DFT results

Formula	Symmetry	Method	Volume [Å³/atom]	experiment
YSc$_{3}$BiTe$_{3}$	Amm2	PET-MAD-S 1.6 (machine-learned potential)	27	-
Mg$_{2}$In$_{7}$	P$\bar{3}$1m	DFT-PBEsol	24	-
LaAsTe	Pnma	DFT-HSE06	28	volume 28.05 Å³/atom (153 K, diffraction)
Hf$_{3}$Zr$_{3}$GaBi$_{2}$	P$\bar{6}$2m	DFT-r2SCAN	22	-
Hf$_{3}$Ni$_{2}$Si$_{2}$Ge$_{2}$	Cm	DFT-PBEsol	15	-
Y$_{8}$Cu$_{3}$Au$_{3}$Zn$_{2}$	I4/mmm	MACE-MPA-0 (machine-learned potential)	23	-
CuGaTe$_{2}$	P3m1	PBEsol+D3(BJ)	26	-
Mn$_{5}$Ga$_{6}$	Immm	MACE-MPA-0 (machine-learned potential)	14	-
SrMg$_{3}$ZnO$_{5}$	Cm	DFT-r2SCAN	11	-
BeZn$_{2}$S$_{3}$	Imm2	DFT-HSE06	18	-
CaMnFeSi$_{2}$	I$\bar{4}$m2	DFT-PBEsol	15	-
HfTiZr4N2	C2/m	DFT-PBEsol	17	-
EuAl$_{2}$Ge$_{2}$	P$\bar{3}$m1	DFT-PBEsol	21	volume 22.51 Å³/atom (293 K, diffraction)
wurtsalt ZnZrN$_{2}$	-	r2SCAN+rVV10	12	-
MnRhCoZn	F$\bar{4}$3m	DFT-PBEsol	12	-
SrNiO3	R-3m	DFT-r2SCAN	11	-